* A15 Nb3Sn in Pm-3n: DFT (PBEsol) N(E) within ~0.2 eV of EF 1.490 states/eV per atom
* SnGePb6 in P-42m, #111, biaxially strained by +1.5% in the (001) plane, cell otherwise fixed: DFT (PBEsol) N(E) within ~0.2 eV of EF 0.275 states/eV per atom
* YTiGe in P4/nmm, #129, biaxially strained by +2.4% in the (001) plane, cell otherwise fixed: DFT (PBEsol) N(E) within ~0.2 eV of EF 1.059 states/eV per atom, strain energy 14.56 meV per atom, average in-plane stress (σxx + σyy)/2 (tensile > 0) 5.012 GPa
* Ge2VSbTe5 in P3m1, +0.8% biaxial strain in the (0001) plane: rev-vdW-DF2 N(E) within ~0.2 eV of EF 0.441 states/eV per atom, spin polarisation in the vicinity of the Fermi level 89.61 %, maximum spin magnetic moment on a single atom 2.113 Bohr magnetons, strain energy 0.836 meV per atom, average in-plane stress (σxx + σyy)/2 (tensile > 0) 0.646 GPa
* Fe3PtB2 in Fmm2: DFT (PBE) N(E) within ~0.2 eV of EF 0.570 states/eV per atom, spin polarisation in the vicinity of the Fermi level -16.23 %, maximum spin magnetic moment on a single atom 2.150 Bohr magnetons
* WSnO4 in P4/mmm: DFT (PBE) N(E) within ~0.2 eV of EF 0.651 states/eV per atom
* GePb3 in P-4m2, at 1 GPa: DFT (PBE) N(E) within ~0.2 eV of EF 0.300 states/eV per atom
* CoPtSi2 in P4mm, #99: DFT (PBEsol) (remark: doubtful) N(E) within ~0.2 eV of EF 0.491 states/eV per atom
* YCo5 in P6/mmm, #191: DFT (PBEsol) N(E) within ~0.2 eV of EF 1.581 states/eV per atom, spin polarisation in the vicinity of the Fermi level -75.93 %, maximum spin magnetic moment on a single atom 1.455 Bohr magnetons [lab value: ordered moment = 1.48 μB (for Co, 290 K, neutron powder diffraction)]
* AgIn2 in C2/m, #12: DFT (PBEsol) N(E) within ~0.2 eV of EF 0.311 states/eV per atom, average band velocity magnitude at EF 10.55 10⁵ m/s
* SbGaSe2Te in C2/m, #12, +1% biaxial strain parallel to (100): PBE+D3(BJ) N(E) within ~0.2 eV of EF 0.297 states/eV per atom, average in-plane stress (σxx + σyy)/2 (tensile > 0) 0.736 GPa
* A15 V3Pb, uniaxial strain ε = -0.8% along [111]: SCAN N(E) within ~0.2 eV of EF 1.135 states/eV per atom
* AlCu in R-3m: PBE+rVV10L N(E) within ~0.2 eV of EF 0.331 states/eV per atom, average band velocity magnitude at EF 9.414 10⁵ m/s
* CuZn2GaSe4 in R3m: DFT-LDA N(E) within ~0.2 eV of EF 0.225 states/eV per atom
* TaMo3C4 in Pm-3m, #221, fixed TaV3C4 cell: r2SCAN meta-GGA (remark: doubtful) N(E) within ~0.2 eV of EF 0.489 states/eV per atom
* Ta2WMo2 in C2/m, #12, +0.5% biaxial strain parallel to (001): DFT-LDA N(E) within ~0.2 eV of EF 0.491 states/eV per atom
* Ni3In2Sb2 in C2/m, #12, +1.5% biaxial strain parallel to (001): r2SCAN meta-GGA N(E) within ~0.2 eV of EF 0.362 states/eV per atom, strain energy 3.272 meV per atom, average in-plane stress (σxx + σyy)/2 (tensile > 0) 2.115 GPa
* ZrNbIr2 in Pm, #6, fixed ZrNbNi2 cell: r2SCAN meta-GGA N(E) within ~0.2 eV of EF 0.548 states/eV per atom, average band velocity magnitude at EF 4.739 10⁵ m/s
* Nb2CN in P4/mmm, #123, uniaxial strain ε = +1.5% along [100]: r2SCAN meta-GGA N(E) within ~0.2 eV of EF 0.437 states/eV per atom, average band velocity magnitude at EF 7.947 10⁵ m/s, strain energy 3.304 meV per atom, applied uniaxial stress (σ > 0 for tension) 6.418 GPa
* Ti2MnRu in P4/mmm, #123: r2SCAN meta-GGA N(E) within ~0.2 eV of EF 0.498 states/eV per atom, average band velocity magnitude at EF 4.781 10⁵ m/s, spin polarisation in the vicinity of the Fermi level -51.35 %, maximum spin magnetic moment on a single atom 1.508 Bohr magnetons
* SnReSe4 in P2/m, #10: DFT (PBE) N(E) within ~0.2 eV of EF 0.579 states/eV per atom, spin polarisation in the vicinity of the Fermi level 24.10 %, maximum spin magnetic moment on a single atom 1.000 Bohr magnetons
* MgPdGa6 in P4/mmm, #123: MS2 N(E) within ~0.2 eV of EF 0.264 states/eV per atom
* Nb2SSe2Te in P3m1, #156, fixed Mo2SSe2Te cell: DFT (PBE) N(E) within ~0.2 eV of EF 1.149 states/eV per atom
* WMo3N4 in P-6m2, +3% biaxial strain in the (0001) plane, other dimensions held: DFT (PBE) N(E) within ~0.2 eV of EF 0.418 states/eV per atom, strain energy 42.64 meV per atom, average in-plane stress (σxx + σyy)/2 (tensile > 0) 20.92 GPa
* Cs2AuTlI6 in P4/mmm, #123, 8 GPa: DFT (PBE) (remark: doubtful) N(E) within ~0.2 eV of EF 0.170 states/eV per atom
* Cu2PdSn in Fm-3m, #225: AM05 N(E) within ~0.2 eV of EF 0.332 states/eV per atom, average band velocity magnitude at EF 9.728 10⁵ m/s
* Fe2PtNi in Pmmm, #47, biaxially strained by +3% in the (001) plane, cell otherwise fixed: DFT (PBEsol) N(E) within ~0.2 eV of EF 0.687 states/eV per atom, average band velocity magnitude at EF 3.899 10⁵ m/s, spin polarisation in the vicinity of the Fermi level -50.35 %, maximum spin magnetic moment on a single atom 2.786 Bohr magnetons, strain energy 32.73 meV per atom, average in-plane stress (σxx + σyy)/2 (tensile > 0) 13.48 GPa
* TiSSe, sheet: DFT (PBEsol) N(E) within ~0.2 eV of EF 0.269 states/eV per atom
* Ti2TaRu3 in P4/mmm, #123: DFT (PBE) N(E) within ~0.2 eV of EF 0.515 states/eV per atom
* Bi2FeAlO6 in P4/mmm, #123: r2SCAN meta-GGA N(E) within ~0.2 eV of EF 0.269 states/eV per atom, spin polarisation in the vicinity of the Fermi level -54.23 %
* TiMo in Cmmm, #65: DFT (PBEsol) N(E) within ~0.2 eV of EF 1.152 states/eV per atom, average band velocity magnitude at EF 4.621 10⁵ m/s
* B2 IrAl in Pm-3m, #221, uniaxial strain ε = -3% along [111]: DFT (PBE) (remark: doubtful) N(E) within ~0.2 eV of EF 0.234 states/eV per atom